1. CdZn2SSe2 (Imm2, #44): PBE0 calculated band gap E_g 2.86 eV
2. ScTiNi (Pnma, #62): HSE12s calculated band gap E_g 0.00 eV
3. Zr3TiC2In2 (P3m1, #156): GGA-PBEsol calculated band gap E_g 0.00 eV
4. Ba4SbTe2I (I4/mmm, #139): HSE calculated band gap E_g 1.23 eV
5. AlGaSnBi2 (P4/nmm): HSE calculated band gap E_g 0.00 eV
6. Te2PtS6 (C2/m, #12): HSE06+D3 calculated band gap E_g 1.38 eV
7. Mg4ZnS5 (R3m, #160), same cell size and shape as Mg4ZnSe5: mTASK calculated band gap E_g 4.19 eV
8. CoAuAgIn (F-43m, #216): r²SCAN (remark: not the ground state) calculated band gap E_g 0.00 eV
9. ZrSi4C4Sn (Cm, #8): r²SCAN calculated band gap E_g 0.00 eV
10. FeCoPCl (Pmm2), on the lattice of FeCoPBr: r2SCAN+rVV10 calculated band gap E_g 0.00 eV
11. Pt2Pd3Si4 (P3m1, #156), under 5 GPa: HSE calculated band gap E_g 0.00 eV
12. Ti4GaC2O (P-6m2, #187): HSEsol calculated band gap E_g 0.00 eV
13. MgSnZnSe3 (P3m1): DFT-LDA calculated band gap E_g 0.00 eV
14. TiSnPtSe6 (R3, #146), under 1 GPa: HSEsol calculated band gap E_g 0.50 eV
15. Cd4Sb2Te (I4/mmm, #139): HSE calculated band gap E_g 0.00 eV
16. H8NC3Cl (P21/c): r2SCAN+D3(BJ)-ATM calculated band gap E_g 6.12 eV
17. NaSbSeTe (R3m, #160): LMBJ calculated band gap E_g 1.24 eV
18. HfVBr6 (P-31m, #162), ↑↑ spin arrangement: evGW0@r2SCAN calculated band gap E_g 2.30 eV
19. Zr2FeN (P6_3/mmc, #194): HSE calculated band gap E_g 0.00 eV
20. Fe5B2Si (I4/mcm, #140): r2SCAN-L calculated band gap E_g 0.00 eV [measured: band gap 0 eV (metallic, no gap)]
21. NiSn2 (I4/mcm): HSE calculated band gap E_g 0.00 eV
22. MgHg2ZnTe4 (Pmm2, #25): r²SCAN calculated band gap E_g 0.73 eV
23. Pt3AuSn8 (R-3, #148), under 1.5 GPa: GGA-PBEsol calculated band gap E_g 0.00 eV
24. CrFe4Rh (F-43m), +1.5% biaxial strain in the (001) plane: DFT-LDA (remark: doubtful) calculated band gap E_g 0.00 eV
25. C4H2N2O4 (P21/c), at 4.5 GPa: DFT-LDA calculated band gap E_g 1.88 eV
26. CoMoAs2 (P63/mmc): r2SCAN-L calculated band gap E_g 0.00 eV
27. Fr2NaLiSe2 (P-4m2, #115), under uniaxial strain of +3% in the [100] direction, other dimensions fixed: r2SCAN+rVV10 calculated band gap E_g 2.20 eV
28. Al2Se5 (C2/m, #12), under 4.5 GPa: rev-vdW-DF2 calculated band gap E_g 1.29 eV
29. orthorhombic KNbO3, +1.5% shear, axes [001] and [100]: revPBE0 (remark: doubtful: the cells may differ in a second way, such as a distortion that only some of them made, so their differences needn't come from the stated change) calculated band gap E_g 4.41 eV
30. Cs3TaO2S2 (Imm2, #44): PBEsol+U calculated band gap E_g 3.15 eV
31. MnPtS4 (C2/m, #12): HSE (remark: doubtful: the gap is so narrow that the bands may be crossed or inverted) calculated band gap E_g 0.13 eV
32. W2S3Se (R3m), -3.6% biaxial strain in the (0001) plane: HSE06+D3(BJ) calculated band gap E_g 1.49 eV